Calculated properties

1. LuScSi$_{2}$O$_{7}$ (space group C2), shear strain of +3.6% between the [010] and [001] directions: HSEsol calculated direct band gap 6.616 eV
2. EuScAl8 (space group C2/m), -2.25% uniaxial strain along [010], other dimensions held: LDA mean nearest-neighbor separation 2.626 Å, minimum first-shell distance around Eu 3.196 Å, maximum first-shell Eu–neighbour separation r$_{max}$ 3.603 Å
3. Ga$_{3}$PSb$_{2}$ (space group C222$_{1}$): PBE V/N 26.5 A^3/atom
4. Na$_{2}$BaNI (space group P4/mmm): PET-OMat-S (machine-learned potential) K$_{0}$ 26 GPa
5. Ti3Mn3InSb (space group Amm2), +2.4% biaxial strain in the (001) plane, other dimensions held: optB88-vdW (remark: doubtful) DOS near E$_{F}$ (about ±0.2 eV) 0.869 states/eV per atom, degree of spin polarisation around E$_{F}$ -18.73 %, highest spin magnetic moment among all atomic sites 2.580 μB
6. TiNb4Ru5 (space group P4/mmm), +5.4% shear strain between [001] and [100]: r2SCAN mean nearest-neighbor separation 2.657 Å, minimum first-shell distance around Ti 2.613 Å, maximum first-shell Ti–neighbour separation r$_{max}$ 2.675 Å
7. HgTaO$_{3}$ (space group Pm$\bar{3}$m): PBE Poisson's ratio (Hill) 0.347, longitudinal wave speed c$_{L}$ in a polycrystal 5.168 km/s, polycrystalline shear wave velocity 2.501 km/s, θ$_{D}$ from the mean sound velocity 354.0 K
8. ordered Mg$_{0.5}$Zn$_{0.5}$O (space group P3m1), (0001) biaxial strain, ε = +3%: PBEsol calculated direct band gap 1.678 eV; vs measured: Mg0.5Zn0.5O (alloy, P63mc): band gap = 4.5 eV (film)
9. orthorhombic MgSiN$_{2}$, shear strain of +3.6% between the [001] and [010] directions: WC direction-averaged hole mass m$_{h}$ (harmonic mean) 1.367 m_0
10. NiO (space group P42/mmc), +2% uniaxial strain along [100]: SevenNet-l3i5 (machine-learned potential) V/N 11.7 A^3/atom; vs measured: unstrained NiO (Fm-3m): volume = 9.08 Å³/atom (diffraction)
11. AlVO4 (space group I-4m2), +1% biaxial strain in the (100) plane: GW (G0W0 from PBE) calculated electronic band gap 1.58 eV
12. TiGeSi (space group F222), under uniaxial strain of -3% in the [001] direction, other dimensions fixed: PBE mean nearest-neighbor separation 2.543 Å, minimum first-shell distance around Ti 2.541 Å, maximum first-shell Ti–neighbour separation r$_{max}$ 2.848 Å
13. TaVRe2 (space group P2/m): PBE mass density 16.38 g/cm^3, mean nearest-neighbor separation 2.675 Å, a 2.736 Å, cell parameter along the b axis 4.379 Å, unit-cell parameter c 5.182 Å, angle β between the conventional lattice vectors a and c 99.44 degrees
14. Ta$_{2}$CrN$_{3}$ (space group Immm): SevenNet-l3i5 (machine-learned potential) VRH shear modulus G 60.66 GPa, E$_{VRH}$ 171.4 GPa
15. hexagonal-diamond Ge: PBEsol polycrystalline shear wave velocity 2.969 km/s, θ$_{D}$ from the mean sound velocity 344.5 K; vs measured: Ge (cubic, Fd-3m): transverse speed of sound = 3.2 km/s; Ge (phase not stated): Debye temperature = 378 K (elastic-limit (low-temperature) value, semiconducting phase)
16. MoRe$_{6}$Co (space group P$\bar{6}$m2), (11$\bar{2}$0) biaxial strain, ε = +2%: MACE-MPA-0 (machine-learned potential) elastic strain energy 17.16 meV per atom, average in-plane stress (tensile positive) 9.103 GPa